DFT results

Q: What does MACE-MPA-0 (machine-learned potential) give for orthorhombic BaO<sub>6</sub>SnSrTi (space group Pmmm)?
A: The ΔH<sub>f</sub> is -2.8 eV per atom.

Q: What does LDA give for CsHF2 (space group I4/mcm)?
A: The ΔH<sub>f</sub> is -2.5 eV per atom.
In experiments on it, the formation enthalpy is -923.9 kJ/mol (298.15 K, evaluated thermochemical table).

Task: estimate the PBEsol result for orthorhombic GeO<sub>8</sub>SiSn<sub>2</sub> (space group Pmmm).
Answer: ΔH<sub>f</sub> -1.9 eV per atom

Task: estimate the SevenNet-0+D3(BJ) (machine-learned potential) result for monoclinic GeLi<sub>2</sub>O<sub>5</sub>Si (space group Cc).
Answer: ΔH<sub>f</sub> -2.3 eV per atom

Task: estimate the PBE result for monoclinic copper gallium aluminum oxide Cu<sub>2</sub>GaAlO<sub>4</sub> (space group C2/m).
Answer: ΔH<sub>f</sub> -1.7 eV per atom

Q: What does PW91 give for trigonal Ge<sub>3</sub>N<sub>4</sub> (space group P31c) (remark: doubtful: it includes the strain energy of another functional's geometry)?
A: The ΔH<sub>f</sub> is 0.0 eV per atom.
Experimentally, Ge3N4 (phase not stated) has a formation enthalpy of -65.3 kJ/mol (298 K).

Q: What does PBE give for cubic intermetallic Co<sub>3</sub>Cu (space group Pm-3m)?
A: The ΔH<sub>f</sub> is 0.1 eV per atom.

Task: estimate the PBE result for monoclinic GeN<sub>8</sub>Si<sub>2</sub>Sn<sub>3</sub> (space group Pm).
Answer: ΔH<sub>f</sub> -0.2 eV per atom

Task: estimate the PBEsol result for MgZnBiSbN4 (space group I-4m2).
Answer: ΔH<sub>f</sub> 0.2 eV per atom

Task: estimate the PBE result for monoclinic scandium tantalum germanide Sc<sub>5</sub>Ta<sub>5</sub>Ge<sub>6</sub> (space group Pm).
Answer: ΔH<sub>f</sub> -0.5 eV per atom

Task: estimate the PET-MAD-S 1.6 (machine-learned potential) result for orthorhombic lead tin selenide Pb<sub>2</sub>SnSe<sub>3</sub> (space group Immm).
Answer: ΔH<sub>f</sub> -0.6 eV per atom

Q: What does PBE give for orthorhombic CMo<sub>2</sub>NTi<sub>2</sub> (space group Imm2)?
A: The ΔH<sub>f</sub> is -0.6 eV per atom.

Q: What does r²SCAN give for RuPt (space group Pmn21)?
A: The ΔH<sub>f</sub> is 0.0 eV per atom.

Q: What does r²SCAN+D3(BJ)-ATM give for tetragonal O<sub>4</sub>SiSn (space group P-42<sub>1</sub>m) (remark: doubtful: it includes the strain energy of another functional's geometry)?
A: The ΔH<sub>f</sub> is -2.3 eV per atom.

Task: estimate the PW91 result for orthorhombic tungsten ruthenium oxide WRuO<sub>4</sub> (space group Cmmm) (remark: doubtful: it includes the strain energy of another functional's geometry).
Answer: ΔH<sub>f</sub> -1.6 eV per atom

Q: What does r²SCAN give for tetragonal silver bismuth chromium oxide AgBiCr<sub>2</sub>O<sub>8</sub> (space group I-4) (remark: doubtful: it includes the strain energy of another functional's geometry)?
A: The ΔH<sub>f</sub> is -1.5 eV per atom.

Task: estimate the LAK result for cubic sodium molybdenum tungsten oxide Na<sub>4</sub>MoWO<sub>8</sub> (space group F-43m).
Answer: ΔH<sub>f</sub> -2.4 eV per atom

Task: estimate the BLYP result for monoclinic molybdenum cobalt sulfide Mo<sub>2</sub>CoS<sub>4</sub> (space group C2/m) (remark: doubtful: it includes the strain energy of another functional's geometry).
Answer: ΔH<sub>f</sub> -0.5 eV per atom

Task: estimate the PET-OMat-S (machine-learned potential) result for Ta5NbW6 (space group Cm).
Answer: ΔH<sub>f</sub> -0.1 eV per atom

Q: What does PBE give for trigonal indium gallium aluminum phosphide InGaAlP<sub>3</sub> (space group P3m1) (remark: doubtful: it includes the strain energy of another functional's geometry)?
A: The ΔH<sub>f</sub> is -0.4 eV per atom.

Task: estimate the revPBE result for Sr2ZrTiO6 (space group P4/mmm).
Answer: ΔH<sub>f</sub> -3.2 eV per atom

Q: What does MACE-MPA-0 (machine-learned potential) give for orthorhombic AsCs<sub>2</sub>PSi (space group Ima2)?
A: The ΔH<sub>f</sub> is -0.5 eV per atom.

Task: estimate the r²SCAN result for tetragonal intermetallic NiAgCu<sub>2</sub> (space group I-4m2).
Answer: ΔH<sub>f</sub> 0.2 eV per atom

Task: estimate the MACE-MPA-0 (machine-learned potential) result for rhombohedral Re<sub>3</sub>S<sub>4</sub>Se<sub>4</sub>W (space group R3m) (remark: doubtful: it includes the strain energy of another functional's geometry).
Answer: ΔH<sub>f</sub> -0.4 eV per atom

Task: estimate the MACE-MPA-0 (machine-learned potential) result for rhombohedral sodium yttrium oxide NaYO<sub>2</sub> (space group R-3m).
Answer: ΔH<sub>f</sub> -2.9 eV per atom

Q: What does PBEsol give for orthorhombic AsPTa<sub>2</sub> (space group Imm2)?
A: The ΔH<sub>f</sub> is -0.8 eV per atom.

Task: estimate the PBE result for monoclinic Al<sub>2</sub>AsGa<sub>6</sub>P<sub>5</sub>Sb<sub>2</sub> (space group Pm).
Answer: ΔH<sub>f</sub> -0.3 eV per atom

Q: What does MACE-MPA-0+D3(BJ) (machine-learned potential) give for triclinic Ba<sub>4</sub>S<sub>7</sub>Se (space group P1)?
A: The ΔH<sub>f</sub> is -1.5 eV per atom.

Task: estimate the PBE+D3(BJ) result for a sheet of Hf2VSe6 (space group C2/m) (1 layer).
Answer: ΔH<sub>f</sub> -1.0 eV per atom

Q: What does PET-MAD-S 1.6+D3(BJ) (machine-learned potential) give for monoclinic BiIn<sub>2</sub>SbTe<sub>6</sub> (space group Cm)?
A: The ΔH<sub>f</sub> is -0.3 eV per atom.

Task: estimate the LDA result for tetragonal strontium hafnium zirconium oxide Sr<sub>2</sub>HfZrO<sub>6</sub> (space group I4/m).
Answer: ΔH<sub>f</sub> -3.7 eV per atom

Task: estimate the PBE result for triclinic GeInO<sub>7</sub>ScSi (space group P1).
Answer: ΔH<sub>f</sub> -2.4 eV per atom